Formula; Symmetry; Case; lab value; Functional; Remark; Result
Nb2C (diniobium carbide); Pnnm; -; -; r2SCAN meta-GGA; -; "electron-phonon coupling strength λ 0.299; electron mean free path λ (300 K) 8.055 nm"
bcc tungsten; -; -; electron–phonon coupling constant 0.26 (femtosecond pump-probe reflectivity); GGA-PBEsol; -; "electron-phonon coupling strength λ 0.299; electron mean free path λ (300 K) 17.32 nm"
Ti3Pd; Pm-3n; -; -; GGA-PBEsol; -; "electron-phonon coupling strength λ 0.749; electron mean free path λ (300 K) 1.679 nm"
Li2RhSb; F-43m; -; -; r2SCAN meta-GGA; doubtful: two programs disagree under PBEsol; electron-phonon coupling strength λ 0.543
Al5Sn; Cmmm; -; -; r2SCAN meta-GGA; -; "electron-phonon coupling strength λ 0.648; electron mean free path λ (300 K) 12.19 nm"
CdCuSb; F-43m; -; -; r2SCAN meta-GGA; -; "electron-phonon coupling strength λ 0.321; electron mean free path λ (300 K) 11.81 nm"
ordered Ba0.5Sr0.5; Fd-3m; -; -; GGA-PBEsol; -; "electron-phonon coupling strength λ 0.481; electron mean free path λ (300 K) 5.297 nm"
CaLaPdZn; F-43m; using the CaLaPdAu cell parameters; -; r2SCAN meta-GGA; -; "electron-phonon coupling strength λ 0.557; electron mean free path λ (300 K) 4.373 nm"
YN2; C2/c; -; -; GGA-PBEsol; -; "electron-phonon coupling strength λ 0.639; electron mean free path λ (300 K) 3.860 nm"
LaYCu2; Amm2; using the LaYPd2 cell parameters; -; GGA-PBEsol; -; "electron-phonon coupling strength λ 0.559; electron mean free path λ (300 K) 3.105 nm"
RuB2; Pmmn; -; electron–phonon coupling constant 0.45 (polycrystal, by McMillan's formula, McMillan formula); r2SCAN meta-GGA; -; "electron-phonon coupling strength λ 0.400; electron mean free path λ (300 K) 8.722 nm"
CoSi2 (cobalt disilicide); Cmce; -; -; r2SCAN meta-GGA; -; "electron-phonon coupling strength λ 0.164; electron mean free path λ (300 K) 20.16 nm"
CsCl-type ruthenium monosilicide; Pm-3m; -; -; r2SCAN meta-GGA; -; "electron-phonon coupling strength λ 0.147; electron mean free path λ (300 K) 45.19 nm"
MgRuGa; Cmcm; -; -; r2SCAN meta-GGA; -; "electron-phonon coupling strength λ 0.334; electron mean free path λ (300 K) 7.770 nm"
NbO (niobium monoxide); Pm-3m; -; -; GGA-PBEsol; -; "electron-phonon coupling strength λ 0.466; electron mean free path λ (300 K) 9.141 nm"
TiMo2Si6; C222; -; -; GGA-PBEsol; -; "electron-phonon coupling strength λ 0.356; electron mean free path λ (300 K) 5.434 nm"
Sr2Ir; Fm-3m; -; -; r2SCAN meta-GGA; -; "electron-phonon coupling strength λ 0.437; electron mean free path λ (300 K) 4.518 nm"
ZnCuSi; F-43m; -; -; r2SCAN meta-GGA; -; "electron-phonon coupling strength λ 0.371; electron mean free path λ (300 K) 13.53 nm"
TaCu; Pmmn; -; -; r2SCAN meta-GGA; -; "electron-phonon coupling strength λ 0.387; electron mean free path λ (300 K) 7.719 nm"
ZnLaYAl; F-43m; -; -; r2SCAN meta-GGA; -; "electron-phonon coupling strength λ 0.445; electron mean free path λ (300 K) 4.998 nm"
fluorite-type LaH2; Fm-3m; +3% biaxial strain in the (110) plane; -; r2SCAN meta-GGA; -; "electron-phonon coupling strength λ 0.283; electron mean free path λ (300 K) 7.180 nm"
MgScTa; P3m1; -; -; GGA-PBEsol; doubtful: two programs disagree under PBEsol; electron-phonon coupling strength λ 0.468
NbIrCu4; F-43m; -; -; r2SCAN meta-GGA; doubtful; "electron-phonon coupling strength λ 0.095; electron mean free path λ (300 K) 17.44 nm"
La2GaSn; Amm2; -; -; r2SCAN meta-GGA; -; "electron-phonon coupling strength λ 0.486; electron mean free path λ (300 K) 2.450 nm"